Crystal; Symmetry; System; Method; Remark; Result; expt.
WZ indium phosphide; -; -; GGA-PBE; -; "theoretical widest DOS gap near the Fermi level E_F 0.500 eV; theoretical energy separation between the highest filled and lowest empty states 0.500 eV"; InP (P63mc): band gap = 1.42 eV (nanostructure, 300 K, photoluminescence)
SrSiO3 (strontium metasilicate); Pm-3m, No. 221; -; GGA-PBEsol; -; "theoretical widest DOS gap near the Fermi level E_F 2.871 eV; theoretical energy separation between the highest filled and lowest empty states 2.871 eV"; -
Ge2SiN4; Cc, No. 9; -; DFT-LDA; -; "theoretical widest DOS gap near the Fermi level E_F 2.730 eV; theoretical energy separation between the highest filled and lowest empty states 2.730 eV"; -
quartz-type germanium dioxide; -; neutral germanium-site vacancy, supercell of 27 atoms; HSE06@PBE; doubtful; theoretical widest DOS gap near the Fermi level E_F 2.251 eV; undoped GeO2 (hexagonal, quartz type, P3121): band gap = 6.6 eV
SiGe; Pmma, No. 51; -; HSE06@PBE; -; "theoretical widest DOS gap near the Fermi level E_F 0.910 eV; theoretical energy separation between the highest filled and lowest empty states 0.910 eV"; Si0.5Ge0.5 (alloy, amorphous): optical gap = 1.45 eV (film, hydrogenated a-Si,Ge:H, about 50 at.% Ge, glow discharge, Tauc plot)
PbFCl-type BaFBr; -; neutral interstitial bromine, supercell of 24 atoms; DFT-LDA; -; "theoretical widest DOS gap near the Fermi level E_F 2.921 eV; theoretical energy separation between the highest filled and lowest empty states 0.000 eV"; undoped BaFBr (P4/nmm): band gap = 8.3 eV (excitation spectrum threshold)
GeSi3; Cmcm, No. 63; -; GFN1-xTB (tight binding); -; "theoretical widest DOS gap near the Fermi level E_F 0.274 eV; theoretical energy separation between the highest filled and lowest empty states 0.274 eV"; -
Sn4S7Se; P1, No. 1; neutral selenium antisite on the tin site (site 3 of 4), supercell of 24 atoms; HSE06@PBE; -; "theoretical widest DOS gap near the Fermi level E_F 1.640 eV; theoretical energy separation between the highest filled and lowest empty states 1.640 eV"; -
AgYF4; R-3m, No. 166; neutral silver-site vacancy, supercell of 24 atoms; HSE; -; "theoretical widest DOS gap near the Fermi level E_F 4.105 eV; theoretical energy separation between the highest filled and lowest empty states 0.159 eV; total magnetic moment per cell 1 μ_B; maximum atom-resolved spin moment 0.241 μ_B"; -
GeSiN2O; Cm, No. 8; neutral silicon antisite on the germanium site, supercell of 30 atoms; GGA-PBE; -; "theoretical widest DOS gap near the Fermi level E_F 3.735 eV; theoretical energy separation between the highest filled and lowest empty states 3.735 eV"; -
InNaOS; Pmm2, No. 25; neutral oxygen-site vacancy, supercell of 32 atoms; HSE06@PBE; -; "theoretical widest DOS gap near the Fermi level E_F 1.456 eV; theoretical energy separation between the highest filled and lowest empty states 1.456 eV"; -
InGa2P3; P3m1, No. 156; germanium incorporated on the gallium sublattice (site 1 of 2), substituted fraction x = 1/8; B3LYP; doubtful; "theoretical widest DOS gap near the Fermi level E_F 0.593 eV; total magnetic moment per cell 0.000 μ_B; maximum atom-resolved spin moment 0.000 μ_B"; -